Calculated properties

HSE03 run on cubic AgBC4N4 (silver tetracyanoborate) in No. 215 finished: theoretical maximum bandgap in the neighbourhood of the Fermi energy = 5.838 eV, theoretical HOMO-LUMO energy gap ΔE_HL = 5.838 eV
DFT-HSE06 run on trigonal Ac2NOCl in No. 156, I_Cl defect, substituted fraction x = 1/9 finished: theoretical maximum bandgap in the neighbourhood of the Fermi energy = 2.680 eV, theoretical HOMO-LUMO energy gap ΔE_HL = 2.680 eV
DFT-HSE06 run on stephanite (Ag5SbS4), Cd_Sb defect, substituted fraction x = 1/4 finished: theoretical maximum bandgap in the neighbourhood of the Fermi energy = 1.351 eV [measured: undoped Ag5SbS4 (stephanite, Cmc21): band gap 1.6 eV]
DSH run on tetragonal YGe2TaO8 in No. 82, Vac_Ge^{0} defect (site 2 of 2), cell size N_atoms = 24 finished: theoretical maximum bandgap in the neighbourhood of the Fermi energy = 4.025 eV, theoretical HOMO-LUMO energy gap ΔE_HL = 4.025 eV, total spin magnetic moment of the cell = 4 μ_B, highest spin magnetic moment among all atomic sites = 0.766 μ_B
DFT-r2SCAN run on Bi2Se2Te, S_Se defect (6-fold site) in a sheet, substituted fraction x = 1/14 finished: theoretical maximum bandgap in the neighbourhood of the Fermi energy = 1.201 eV, theoretical HOMO-LUMO energy gap ΔE_HL = 1.201 eV
DFT-HSE06 run on perovskite rubidium calcium hydride, Y_Ca defect, substituted fraction x = 1/8 finished: theoretical maximum bandgap in the neighbourhood of the Fermi energy = 4.047 eV, theoretical HOMO-LUMO energy gap ΔE_HL = 0.000 eV
r²SCAN+D3(BJ) run on monoclinic HfZrS2Se2 in No. 10, Hf_i^{0} defect, cell size N_atoms = 24 finished: theoretical maximum bandgap in the neighbourhood of the Fermi energy = 0.390 eV, theoretical HOMO-LUMO energy gap ΔE_HL = 0.000 eV
DFT-HSE06 run on two-layer pseudowollastonite (CaSiO3) in C2/c, Sr substituting for Ca (site 2 of 2), 1 in 6 finished: theoretical maximum bandgap in the neighbourhood of the Fermi energy = 6.491 eV, theoretical HOMO-LUMO energy gap ΔE_HL = 6.491 eV
DFT-HSE06 run on monoclinic FrNbOBr4 in No. 5, Vac_Br^{0} defect (site 1 of 2), cell size N_atoms = 35 finished: theoretical maximum bandgap in the neighbourhood of the Fermi energy = 2.053 eV, theoretical HOMO-LUMO energy gap ΔE_HL = 0.769 eV, total spin magnetic moment of the cell = 1 μ_B
M08-SO run on Na2CdSTe in P3m1, N substituting for S, 25% N finished: theoretical maximum bandgap in the neighbourhood of the Fermi energy = 3.481 eV, theoretical HOMO-LUMO energy gap ΔE_HL = 3.481 eV, total spin magnetic moment of the cell = 1 μ_B, highest spin magnetic moment among all atomic sites = 0.605 μ_B
DFT-PBEsol run on tetragonal CdZnSSe in No. 115 finished: theoretical maximum bandgap in the neighbourhood of the Fermi energy = 0.968 eV, theoretical HOMO-LUMO energy gap ΔE_HL = 0.968 eV [measured: Cd0.5Zn0.5S0.5Se0.5 (wurtzite, P63mc): band gap 2.45 eV (film, 300 K, optical transmission)]
DFT-HSE06 run on Ga2AlP3 in P-4m2, neutral Ga vacancy (site 2 of 3), 48-atom cell (remark: doubtful: the moment doesn't fit the electron count, so bands are partly filled on this k-mesh) finished: theoretical maximum bandgap in the neighbourhood of the Fermi energy = 1.355 eV, theoretical HOMO-LUMO energy gap ΔE_HL = 0.000 eV, total spin magnetic moment of the cell = 0.750 μ_B, highest spin magnetic moment among all atomic sites = 0.086 μ_B